{"formula": "rhombohedral Zr3O", "sg": "R32, no. 155", "case": "interstitial nitrogen (N(i))", "xc": "DFT-LDA", "binding energy of one added N atom [eV]": 4.31, "volume that one added N atom takes up [Å³]": 0.4, "change of the cell's net moment with one N atom added [μB]": 0.00}
{"formula": "trigonal Al2TbSi2", "sg": "P-3m1, no. 164", "case": "(0001)-oriented surface", "xc": "r²SCAN", "work function [eV]": 4.21}
{"formula": "Ba2VS4", "sg": "P21/m", "xc": "r2SCAN+rVV10", "energy of the cheapest swap of two unlike atoms [eV]": 3.74}
{"formula": "Sc3Hf5N8", "sg": "R-3m", "case": "(01-12) surface", "xc": "RPBE", "remark": "on the ScHfN2 side of (01−12), with the saddle 0.12 eV below the gas", "barrier to splitting gaseous H2O in RPBE [eV]": 0.00}
{"formula": "LiFeGeO4", "sg": "Imma", "xc": "HSE", "net moment [μB/atom]": 0.71}
{"formula": "Ca8NbMo15O32", "sg": "C2/m", "xc": "r2SCAN+U", "density [g/cm³]": 5.13, "energy above competing phases [meV/atom]": 76}
{"formula": "tetragonal Hf3P", "sg": "P42/n, no. 86", "case": "(110)-oriented surface", "xc": "r²SCAN", "surface energy [J/m2]": 2.03}
{"formula": "orthorhombic Cd7AuSb16", "sg": "I222, no. 23", "xc": "r2SCAN+rVV10", "density [g/cm³]": 6.55, "energy above competing phases [meV/atom]": 65, "cohesive energy [eV/atom]": 2.38, "states at Fermi level [per eV per atom]": 0.41}
{"formula": "Hf4Re3Al", "sg": "Pmmm", "case": "(112) surface", "xc": "r²SCAN", "work function [eV]": 4.53}
{"formula": "cubic SnS2", "sg": "Fd-3m, no. 227", "case": "native sulfur interstitial (S(i))", "xc": "r2SCAN, against HSE06's band edges", "defect's donor level, below the conduction-band bottom [eV]": 1.06, "defect's deepest level, from the nearer band edge [eV]": 1.01}
{"formula": "Zn12Mo11TeO48", "sg": "C2", "xc": "r2SCANh", "computed band gap with spin-orbit coupling [eV]": 3.47, "density [g/cm³]": 5.81, "energy above competing phases [meV/atom]": -2}
{"formula": "orthorhombic Sr2SiS4", "sg": "Pnma, no. 62", "case": "(210)-oriented surface", "xc": "r²SCAN", "surface energy [J/m2]": 0.56}
{"formula": "tetragonal BeAg2GeS4", "sg": "I-4, no. 82", "xc": "r²SCAN", "electronic permittivity by r2SCAN": 6.44}
{"formula": "monoclinic Al15Fe9O32", "sg": "C2/m, no. 12", "xc": "r²SCAN", "volume [Å³/atom]": 9.7}
{"formula": "tetragonal Be2CaN2", "sg": "I4/mcm, no. 140", "case": "(001)-oriented surface, different surface termination", "xc": "r²SCAN", "remark": "may be polar", "surface energy [J/m2]": 2.12}
{"formula": "cubic WV4Ti", "sg": "F-43m, no. 216", "case": "(111)-oriented surface", "xc": "r²SCAN", "surface energy [J/m2]": 2.70}
{"formula": "trigonal NiNb2Te4", "sg": "P-3m1, no. 164", "xc": "r2SCAN+rVV10", "energy of formation [eV/atom]": -0.40}
{"formula": "tetragonal Al2ZnGeN4", "sg": "I-42m, no. 121", "xc": "HSE", "computed least direct gap [eV]": 4.23, "computed band gap with spin-orbit coupling [eV]": 4.22}
{"formula": "tetragonal Al2Pd3", "sg": "I4/mmm, no. 139", "case": "(001)-oriented surface", "xc": "r²SCAN", "surface energy [J/m2]": 1.52}
{"formula": "monoclinic HgAg2GeSe2S2", "sg": "Pc, no. 7", "xc": "HSE", "computed least direct gap [eV]": 1.25}
{"formula": "monoclinic Ta2LaO6", "sg": "C2/m, no. 12", "xc": "r²SCAN", "bulk modulus [GPa]": 141}
{"formula": "orthorhombic WYN2", "sg": "Pnma, no. 62", "case": "neutral missing tungsten atom (V(W))", "xc": "r²SCAN", "change of the net moment by a vacancy [μB]": 0.00}
{"formula": "rhombohedral In4CdP4Se", "sg": "R3m, no. 160", "xc": "r2SCAN+rVV10", "flatness of the equilibrium shape": 1, "mean surface energy of the equilibrium shape [J/m²]": 0.77}
{"formula": "tetragonal V5Ge3", "sg": "I4/mcm, no. 140", "case": "compare: elements", "xc": "GGA-PBEsol", "volume in PBEsol [Å³ per atom]": 13.38, "formation energy in PBEsol [eV per atom]": -0.436, "largest moment on an atom in PBEsol [μB]": 0.00, "lab value": "formation enthalpy -331.8 kJ/mol, or -0.4299 eV/atom (tetragonal, 298 K); V5Ge3 (P63/mcm): volume 14.23 Å³/atom (diffraction)"}